crystal, symmetry, case, functional, remark, result, measured
Li7TaO6, R3, "+4.5% uniaxial strain along [0001], other dimensions held", HSE06@PBE, -, computed band-gap energy 6.44 eV, -
hafnium iridium silicide (HfIrSi), "P-62m, #189", -, revTPSS, -, electronic density of states near the Fermi level (within about 0.2 eV) 0.452 states/eV per atom, -
MoReS3Se, "P3m1, #156", -, DFT (PBE), -, magnetic moment per atom 0.09 μ_B/atom, -
Al4N2PAs, Pm, -, DFT (PBE), -, electronic density of states near the Fermi level (within about 0.2 eV) 0.088 states/eV per atom, -
neodymium copper oxide (Nd2CuO4), "I4/mmm, #139", +0.75% biaxial strain parallel to (001), DFT (PBEsol), -, a-axis length 3.921 Å; cell length c 11.70 Å; crystal density 7.684 g/cm³; mean distance to the closest neighbouring atom 2.157 Å; minimum distance from Nd to its nearest neighbors 2.304 Å; longest Nd bond length in the first coordination shell 2.603 Å, "unstrained Nd2CuO4 (Nd2CuO4 type (T'), I4/mmm): a = 3.941, c = 12.163 Å; unstrained Nd2CuO4 (tetragonal, I4/mmm): density 7.3 g/cm³"
magnesium scandium aluminum oxide (MgScAlO4), "R3m, #160", -, DFT (PBEsol), -, a-axis length 3.242 Å; cell length c 24.84 Å; crystal density 3.531 g/cm³; mean distance to the closest neighbouring atom 1.929 Å; minimum distance from Al to its nearest neighbors 1.853 Å; longest Al bond length in the first coordination shell 1.872 Å, -
chromium gallium sulfide (Cr4GaS8), "F-43m, #216", -, DFT (PBE), -, largest local spin magnetic moment μ_spin 2.737 Bohr magnetons, -
Ba4MgZr5O15, Cmmm, -, r2SCAN+rVV10, -, computed minimum direct band gap 3.759 eV, -
Ga2SeTe, "P-6m2, #187", at a pressure of 4 GPa, GW (G₀W₀@PBE), "doubtful: the step to a band edge, which was taken from another method's bands, may not hold here", computed minimum direct band gap 0.901 eV, "GaTe0.5Se0.5 (alloy, monoclinic, C2/m): band gap 1.8 eV (nanostructure, photoluminescence)"
Au-Ag-Sn compound AuAgSn2, "P-3m1, #164", -, PET-MAD-S 1.6 (machine-learned potential), -, bulk elastic modulus 64 GPa, -
Bi2Te3, -, "sheet, +2% uniaxial strain along a shortest lattice vector", RPBE+D3, -, electron affinity 4.35 eV, -
scandium titanium bismuth oxide (Sc2TiBiO6), "R3, #146", -, MACE-MPA-0 (machine-learned potential), -, lowest optical phonon frequency at Γ (imaginary shown as negative) 66.08 cm⁻¹, -